formula & space group & system & observed & method & remark & result \\
\hline
Ta2Nb2AsP3 & Pmm2 & +2.4% uniaxial strain along [100], other dimensions held & - & optB86b-vdW & doubtful: the k-mesh, or the interpolation on it, may be too coarse & D(E) averaged from about 0.2 eV below to about 0.2 eV above EF 0.127 states/eV per atom \\
NiPt & R-3m & - & Ni0.5Pt0.5 (alloy, Fm-3m): ordered moment = 0.28 μB (for Ni, magnetic diffuse neutron scattering) & r2SCAN & - & D(E) averaged from about 0.2 eV below to about 0.2 eV above EF 0.681 states/eV per atom; mean Fermi speed 5.222 10⁵ m/s; spin polarization around the Fermi energy -49.41 %; largest local magnetic moment (spin contribution) 0.984 Bohr magnetons \\
PdPb2 & I4/mcm & -3% uniaxial strain along [001] & - & PBE & - & D(E) averaged from about 0.2 eV below to about 0.2 eV above EF 0.520 states/eV per atom; energy difference ΔE with respect to the unstrained lattice 5.370 meV per atom; applied uniaxial stress (σ > 0 for tension) -2.466 GPa \\
NbWSe3Te & P3m1 & +1% biaxial strain in the (0001) plane & - & vdW-DF & - & D(E) averaged from about 0.2 eV below to about 0.2 eV above EF 0.532 states/eV per atom \\
BaTaO3 & Pm-3m & -3% biaxial strain in the (001) plane & - & PBE & - & D(E) averaged from about 0.2 eV below to about 0.2 eV above EF 0.220 states/eV per atom \\
FeCo3PdNi3 & P-4m2 & +1.2% uniaxial strain along [001] & - & PBEsol & - & D(E) averaged from about 0.2 eV below to about 0.2 eV above EF 1.128 states/eV per atom; spin polarization around the Fermi energy -69.76 %; largest local magnetic moment (spin contribution) 2.586 Bohr magnetons \\
PtVSi & P63/mmc & +1.5% biaxial strain in the (0001) plane & - & LDA & - & D(E) averaged from about 0.2 eV below to about 0.2 eV above EF 1.095 states/eV per atom; spin polarization around the Fermi energy 2.46 %; largest local magnetic moment (spin contribution) 0.154 Bohr magnetons \\
TmYAg2 & Fm-3m & +1.5% biaxial strain in the (111) plane, other dimensions held & - & PBE & - & D(E) averaged from about 0.2 eV below to about 0.2 eV above EF 2.395 states/eV per atom; mean Fermi speed 1.570 10⁵ m/s; spin polarization around the Fermi energy -72.42 %; largest local magnetic moment (spin contribution) 1.324 Bohr magnetons; energy difference ΔE with respect to the unstrained lattice 4.495 meV per atom; ⟨σ∥⟩ (tension positive) 1.968 GPa \\